{"formula": "rhombohedral CCaO3", "sg": "R32, No. 155", "xc": "HSE06 hybrid DFT", "calculated least direct gap [eV]": 7.35, "density [g/cm³]": 2.65, "observed": "CCaO3 (hexagonal): density = 2.71 g/cm³ (single crystal)"}
{"formula": "rhombohedral As3Cd4Rb", "sg": "R-3m, No. 166", "xc": "HSE06 hybrid DFT", "calculated least direct gap [eV]": 0.06}
{"formula": "Be2(HPO3)(H2PO2)2·H2O", "sg": "P1", "xc": "DFT (PBE)", "calculated least direct gap [eV]": 5.66}
{"formula": "Sm3(BO3)S3", "sg": "P-1", "xc": "HSE06 hybrid DFT", "remark": "4f levels left out", "calculated least direct gap [eV]": 2.38}
{"formula": "monoclinic Hf2InNbO8", "sg": "P2, No. 3", "xc": "r2SCANh", "calculated least direct gap [eV]": 4.59, "density [g/cm³]": 7.92, "energy above competing phases [meV/atom]": 40}
{"formula": "cubic CeF6Mg", "sg": "Fm-3m, No. 225", "xc": "HSE06 hybrid DFT", "calculated least direct gap [eV]": 5.29}
{"formula": "orthorhombic Ag2Rb2SiTe4", "sg": "Ccce, No. 68", "xc": "HSE06 hybrid DFT", "calculated least direct gap [eV]": 1.88}
{"formula": "orthorhombic AcO3Rh", "sg": "Pnma, No. 62", "xc": "HSE06 hybrid DFT", "calculated least direct gap [eV]": 1.94}
{"formula": "rhombohedral As7Rb3", "sg": "R-3, No. 148", "xc": "HSE06 hybrid DFT", "calculated least direct gap [eV]": 2.22}
{"formula": "cubic GeLi2Mg", "sg": "F-43m, No. 216", "xc": "r2SCAN meta-GGA", "calculated least direct gap [eV]": 1.75}
{"formula": "monoclinic CdF6Tl4", "sg": "C2/m, No. 12", "xc": "HSEsol", "calculated least direct gap [eV]": 3.50, "density [g/cm³]": 7.58, "energy above competing phases [meV/atom]": 56}
{"formula": "orthorhombic As2K2Ni", "sg": "Cmcm, No. 63", "xc": "HSE06 hybrid DFT", "calculated least direct gap [eV]": 1.40}
{"formula": "cubic TeYb", "sg": "F-43m, No. 216", "xc": "r2SCAN+rVV10", "calculated least direct gap [eV]": 0.37}
{"formula": "geikielite (MgO3Ti)", "xc": "HSE06 hybrid DFT", "calculated least direct gap [eV]": 5.40, "density [g/cm³]": 3.92, "energy above competing phases [meV/atom]": -9, "observed": "band gap = 3.7 eV (298 K), density = 3.91 g/cm³ (single crystal, synthetic crystals, specific gravity)"}
{"formula": "LiAgGa2S4", "sg": "I-4", "xc": "DFT (PBE)", "calculated least direct gap [eV]": 1.90}
{"formula": "monoclinic Cl3FeH4N", "sg": "Cm, No. 8", "xc": "r2SCAN meta-GGA", "calculated least direct gap [eV]": 0.61}
{"formula": "monoclinic Cl4CrLi2", "sg": "C2/m, No. 12", "xc": "r2SCAN+U", "calculated least direct gap [eV]": 1.66}
{"formula": "orthorhombic ordered Cs0.2Rb0.8Cl", "sg": "Pmmn, No. 59", "xc": "r2SCAN+rVV10", "calculated least direct gap [eV]": 4.62}
{"formula": "Ba7O2(O2)5", "sg": "Cmcm", "xc": "HSE06 hybrid DFT", "calculated least direct gap [eV]": 3.17}
{"formula": "tetragonal CdNaO", "sg": "P4/nmm, No. 129", "xc": "HSE06 hybrid DFT", "calculated least direct gap [eV]": 2.32, "density [g/cm³]": 3.77, "energy above competing phases [meV/atom]": 177}
{"formula": "trigonal Cs4Hf5O12", "sg": "P-3m1, No. 164", "xc": "r2SCANh", "calculated least direct gap [eV]": 5.25, "calculated band gap with spin-orbit coupling [eV]": 5.19, "density [g/cm³]": 8.36, "energy above competing phases [meV/atom]": 82}
{"formula": "tetragonal Al2MgS4", "sg": "I-4, No. 82", "xc": "HSE06 hybrid DFT", "calculated least direct gap [eV]": 4.57, "density [g/cm³]": 2.19, "energy above competing phases [meV/atom]": 9, "observed": "Al2MgS4 (Pnma): band gap = 4.14 eV (single crystal, 300 K, optical energy gap)"}
{"formula": "monoclinic FeLiNi2O4", "sg": "P2/c, No. 13", "xc": "HSE06 hybrid DFT", "calculated least direct gap [eV]": 3.34, "density [g/cm³]": 5.64}
{"formula": "LaScO3", "sg": "R3c", "xc": "r2SCAN meta-GGA", "calculated least direct gap [eV]": 4.69, "observed": "LaScO3 (Pnma): band gap = 6.0 eV (onset of optical conductivity)"}
{"formula": "AgBa2InO4", "sg": "P4/mmm", "xc": "HSE06 hybrid DFT", "calculated least direct gap [eV]": 3.20}
{"formula": "monoclinic BiH3La2", "sg": "C2/m, No. 12", "xc": "r2SCANh", "calculated least direct gap [eV]": 1.33, "density [g/cm³]": 7.02, "energy above competing phases [meV/atom]": 13}
{"formula": "CsRhF6", "sg": "R-3", "xc": "r2SCAN meta-GGA", "calculated least direct gap [eV]": 0.41}
{"formula": "monoclinic AgF4Ni", "sg": "P2/c, No. 13", "xc": "r2SCAN+U", "calculated least direct gap [eV]": 0.74}
{"formula": "triclinic F2HgTl", "sg": "P-1, No. 2", "xc": "r2SCAN+rVV10", "calculated least direct gap [eV]": 2.53}
{"formula": "orthorhombic B2BeLi2O5", "sg": "C222_1, No. 20", "xc": "HSE06 hybrid DFT", "calculated least direct gap [eV]": 9.16}
{"formula": "NaNdSe2", "sg": "R-3m", "xc": "DFT (PBE)", "remark": "4f levels left out", "calculated least direct gap [eV]": 2.49}
{"formula": "triclinic CuNa2NiO4", "sg": "P-1, No. 2", "xc": "r2SCAN+U", "calculated least direct gap [eV]": 0.77}